First-principles data

Calculations on the (100) surface of Zr4AgCu (space group C2/m) (17.1 Å film) with DFT-PBEsol yield a surface energy of 2.32 J/m2.
Calculations on a neutral Nb-on-Ta antisite in TaNbO5 (space group C2/m) (28-atom cell) with PBE0@PBE yield a theoretical widest gap near the Fermi level of 4.262 eV and a theoretical gap between filled and empty levels of 4.262 eV.
Calculations on a substitutional Sb impurity at the S site in a sheet of ZrSSe (1 out of 12) with DFT-r2SCAN yield a lattice constant a of 3.748 Å, a height between the outermost atoms of 3.558 Å, a mean distance from the doped site to its 3 nearest neighbours of 2.929 Å and a change in area per atom of -0.095 %.
Calculations on Al$_{2}$Ru$_{2}$LaB (space group P4/mmm, No. 123) with DFT-r2SCAN yield a lattice constant a of 4.214 Å and a lattice constant c of 5.675 Å. Measurements on it find a = 4.21, c = 5.661 Å (295 K, diffraction).
Calculations on a substitutional Pb impurity at the Al site in AlGa$_{3}$O$_{6}$ (space group R3, No. 146) (1 out of 4) with DFT-PBE yield a theoretical widest gap near the Fermi level of 1.444 eV and a theoretical gap between filled and empty levels of 0.000 eV. When Al0.5Ga1.5O3 (alloy, monoclinic beta, C2/m) is measured, the band gap is 5.15 eV (film, XPS energy loss onset).
Calculations on Ga2AlInO6 (space group R3) with SevenNet-l3i5 (machine-learned potential) yield a bulk modulus of 188 GPa.
With DFT-r2SCAN, we obtain for a neutral O vacancy (4-fold site) in pyrochlore cadmium pyroantimonate (44-site supercell, all Δμ = 0 relative to the elemental phases) (remark: doubtful: it includes the strain energy of another functional's geometry) a formation energy of 4.06 eV.
Calculations on CdZn$_{3}$MgO$_{5}$ (space group Cm, No. 8) with PBE+D3 (remark: doubtful: it includes the strain energy of another functional's geometry) yield a formation energy of -1.57 eV/atom.
With DFT-PBE, we obtain for IrLaSi$_{3}$ (space group I4mm, No. 107) a density of states within about 0.2 eV of the Fermi level of 0.309 states/eV per atom.
With PBE+D3(BJ), we obtain for an isolated sheet of GaInSSe (space group R3m, No. 160) (3 layers thick) an electron effective mass of 0.17 m_e.
Calculations on a neutral Zn-on-Ge antisite in zinc germanium nitride (space group P3m1, No. 156) (36-atom simulation cell) with DFT (LDA) yield a net spin moment of the cell of 0.000 μB and a largest spin moment on one atom of 0.000 μB.
Calculations on a neutral Se-on-Hg antisite in ZnHgSeTe (space group R3m, No. 160) (28-atom simulation cell) with DFT-PBEsol (remark: doubtful) yield a net spin moment of the cell of 0.207 μB and a largest spin moment on one atom of 0.028 μB.
With DFT (LDA), we obtain for Zn$_{3}$Al (space group P6$_{3}$/mmc, No. 194) a density of states within about 0.4 eV of the Fermi level of 0.307 states/eV per atom.
Calculations on an isolated sheet of SnSSe (space group P3m1, No. 156) (2 layers thick) with PBE0@PBE yield a theoretical smallest direct gap of 2.544 eV.
With DFT-PBE, we obtain for zinc tungstate(001) surface (space group P2/c, No. 13) (t$_{film}$ = 5.0 Å) a surface energy of 0.45 J/m2.
Calculations on molybdenum(001) surface (t$_{film}$ = 6.3 Å) with spline MEAM (force field) yield a surface energy of 2.85 J/m2. As measured, Mo (bcc, Im-3m) has a mean surface energy of 2.2 J/m².